crystal & symmetry & system & theory & atomic volume [Å^3/atom] & experimental value \\
\hline
fluorite-type NiSi₂ & - & pressure: 12 GPa & GFN1-xTB (tight binding) & 13.6 & NiSi2 (Fm-3m) at ambient pressure: volume = 13.17 Å³/atom (diffraction) \\
LiCdCoF₆ (lithium cadmium cobalt fluoride) & #163 & ferromagnetic (0001) sheets with alternating magnetization & DFT-PBEsol & 11.9 & - \\